Simulation summary

formula & space group & case & functional & remark & result & experiment \\
\hline
Ba$_5$Mg & No. 12 & - & SOGGA & - & density of states within about 0.2 eV of the Fermi level 1.500 states/eV per atom & - \\
Nb$_2$Co$_7$ & No. 12 & biaxial ε$_∥$ = +0.8%, (100) plane & PBEsol & - & density of states within about 0.2 eV of the Fermi level 1.449 states/eV per atom; spin polarisation near the Fermi level -47.05 %; largest spin moment on one atom 0.967 μB; energy relative to the unstrained cell 0.546 meV/atom; mean in-plane stress, positive in tension 1.257 GPa & - \\
HfOS & No. 198 & [001] axis strained uniaxially by +3% & PBEsol & without LO-TO splitting & highest zone-center phonon 596 cm-1 & - \\
BiSeI & P21/m & +1% biaxial strain in the (100) plane & LAK & - & hole mass (harmonic mean over directions) 3.797 m_e & - \\
Ta$_3$Cd$_2$ & No. 139 & - & r²SCAN & - & calculated band gap 0.00 eV & - \\
TaPd$_3$Rh$_5$ & No. 44 & - & r2SCAN+rVV10 & - & density of states within about 0.2 eV of the Fermi level 1.006 states/eV per atom & - \\
CaTiCl$_6$ & No. 148 & - & HSE06 & - & calculated band gap 3.49 eV & - \\
CsMnC$_3$N$_3$ & No. 225 & [111] axis strained uniaxially by -1.5% & OFR2 & - & magnetic moment 0.12 μB/atom & - \\
Zr$_5$TaRu$_8$Ga$_2$ & No. 10 & biaxial ε$_∥$ = +1.6%, (100) plane & r²SCAN & - & density of states within about 0.4 eV of the Fermi level 0.291 states/eV per atom; energy relative to the unstrained cell 8.319 meV/atom; mean in-plane stress, positive in tension 5.050 GPa & - \\
NaCdF$_3$ & No. 161 & - & DD-PBE0 & - & calculated smallest direct gap 8.327 eV; median energy of the optical transitions 18.10 eV & - \\
HgGeZn2Te4 & C2/m & - & HSE06 & - & calculated band gap 0.00 eV & - \\
Be$_4$MgTe$_5$ & No. 119 & in the Be$_4$CdTe$_5$ lattice & PBEsol0 & - & onset of strong absorption (10 per μm) 4.759 eV; reflectance at 589 nm 18.70 %; refractive index at 589 nm 2.524; extinction coefficient at 589 nm 0.000; refractive index at 193 nm 3.499; extinction coefficient at 193 nm 2.983 & - \\
CdSnBi2 & Fm-3m & - & r²SCAN & - & formation energy 0.20 eV/atom & - \\
Li$_6$AsP & No. 187 & - & PBEsol & - & density 2.035 g/cm³; mean distance to the nearest neighbour 2.483 Å; lattice constant a 4.269 Å; lattice constant c 7.625 Å; mean distance from the P site to its 11 nearest neighbours 2.636 Å & - \\
Cs$_2$PbF$_2$Br$_4$ & No. 12 & in the Cs$_2$SnF$_2$Br$_4$ lattice & HSE06 & - & calculated smallest direct gap 2.394 eV & - \\
Li$_2$Ti$_7$Nb$_6$O$_{30}$ & No. 143 & [1$\bar{1}$00] axis strained uniaxially by -1.5% & r²SCAN & doubtful: the cell isn't fully relaxed & volume 11.7 Å³/atom & - \\
C$_{14}$H$_{24}$Ge$_2$ & No. 12 & - & HSE06+D3 & - & lattice constant a 14.10 Å; lattice constant b 10.61 Å; lattice constant c 5.610 Å; density 1.400 g/cm³; mean distance to the nearest neighbour 1.135 Å; β of the conventional cell 107.3 ° & - \\
BaCu$_2$O$_2$ & No. 141 & biaxial ε$_∥$ = -1.5%, (110) plane & PBEsol & - & energy relative to the unstrained cell 2.853 meV/atom; mean in-plane stress, positive in tension -1.664 GPa & - \\
ZrV$_2$C & No. 63 & (010) in-plane biaxial strain of +2.4%, no out-of-plane cell relaxation & v2-sregTM & - & density of states within about 0.2 eV of the Fermi level 0.776 states/eV per atom & - \\
UCu2Sn2 & P4/nmm & - & r²SCAN & doubtful: it includes the strain energy of another functional's geometry & formation energy -0.11 eV/atom & - \\
CoCu$_5$ & No. 10 & - & optB86b-vdW & - & magnetic moment 0.20 μB/atom & - \\
K$_2$Au$_4$AsP & No. 1 & - & PBEsol & - & formation energy -0.26 eV/atom & - \\
Ti$_3$Si$_4$Ge$_2$ & No. 5 & - & r²SCAN & - & volume 14.6 Å³/atom & - \\
CdY2Cu2 & P4/mbm & - & r2SCAN-L & doubtful: it includes the strain energy of another functional's geometry & formation energy -0.31 eV/atom & - \\
Sc$_2$CoSn & No. 123 & - & r²SCAN & doubtful: it relaxed to a cell whose proportions differ from the given one's by over 8% & calculated band gap 0.00 eV & - \\
cinnabar-type HgSe & - & shear strain of +1.2% between the [11$\bar{2}$0] and [1$\bar{1}$00] directions & r2SCAN+D3(BJ) & - & onset of strong absorption (10 per μm) 2.265 eV; reflectance at 589 nm 36.75 %; refractive index at 589 nm 4.069; extinction coefficient at 589 nm 0.190; refractive index at 193 nm 1.084; extinction coefficient at 193 nm 1.739 & unstrained HgSe (F-43m): refractive index 3.46 (at 589 nm) \\
Ag$_6$GeSO$_8$ & No. 141 & biaxial ε$_∥$ = +0.5%, (001) plane & MS-PBEl & - & volume 14.4 Å³/atom & unstrained Ag6GeSO8 (I41/amd): volume 14.42 Å³/atom (diffraction) \\
sigma-Ta$_2$Al & No. 136 & biaxial ε$_∥$ = +2.4%, (110) plane & N12 & - & density of states within about 0.4 eV of the Fermi level 0.671 states/eV per atom & - \\
MnCdNi$_2$ & No. 139 & in the MnCdAl$_2$ lattice & PBEsol+DMFT & - & largest lasting moment of a d shell in the paramagnet 3.723 μB; largest instantaneous moment of a d shell 3.819 μB & - \\
UCu2P2O10 & C2/m & - & r²SCAN & - & shear modulus (Hill average) 35.25 GPa; Young's modulus (Hill average) 93.11 GPa; largest spin moment on one atom 0.715 μB; Poisson's ratio (Hill average) 0.321; longitudinal speed of sound in a polycrystal 5.182 km/s & - \\
TiSiC$_2$ & No. 186 & [11$\bar{2}$0] axis strained uniaxially by +1.5% & LDA & doubtful & hole mass (harmonic mean over directions) 1.499 m_e & - \\
Cd$_3$MgSSe$_3$ & No. 156 & - & WC & - & hole mass (harmonic mean over directions) 0.262 m_e & - \\